DFT results

When ordered Hf₀.₅Zr₀.₅GeO₄ (I-4) is calculated with MACE-MPA-0 (machine-learned potential), the bulk modulus B0 is 210 GPa.

When Pt1 S7 Se1 Sn3 (R3m) (uniaxial [0001] strain of +0.5%) is calculated with DFT-PBEsol, the lowest ω_opt(Γ) (< 0 if imaginary) is 62.94 1/cm.

We ran DFT-PBEsol on In5 N6 Sc1 (P31m) (using the In₅AlN₆ cell parameters) (remark: doubtful) and found that its direction-averaged hole mass mh (harmonic mean) is 0.378 m₀.

When Hg3 Li1 O2 (R-3m) is calculated with DFT (LDA), the average volume per atom is 17.3 Å^3/atom.

When Hf1 N3 Nb1 Zr1 (P-3m1) (biaxial ε∥ = +3%, (0001) plane) is calculated with DFT-PBEsol, the relative change in the (0001) interplanar spacing is -2.501 %.

We ran DFT-PBE on CsCl-type YZn (P = 6 GPa) and found that its density of states within about 0.2 eV of the Fermi energy is 1.139 states/eV per atom, its average electron speed at the Fermi level is 2.858 10⁵ m/s, its intraband plasma frequency ωp (isotropic average) is 4.134 eV and its ρ × λ (directional average) is 9.849 10⁻¹⁶ Ω m².

We ran DFT-PBE on Cu1 Ru2 Ti1 (P4/mmm) and found that its density of states within about 0.2 eV of the Fermi energy is 1.129 states/eV per atom and its average electron speed at the Fermi level is 3.348 10⁵ m/s.

Measurements on unstrained GeS0.5Se0.5 (alloy, Pnma) find a smallest direct gap of 1.38 eV (polarised absorption and photoreflectance). We ran PBE0@PBE on ordered GeS₀.₅Se₀.₅ (Pmc2₁) (biaxial ε∥ = +1.5%, (001) plane) and found that its computed smallest valence-to-conduction band gap at the same k-point is 2.449 eV.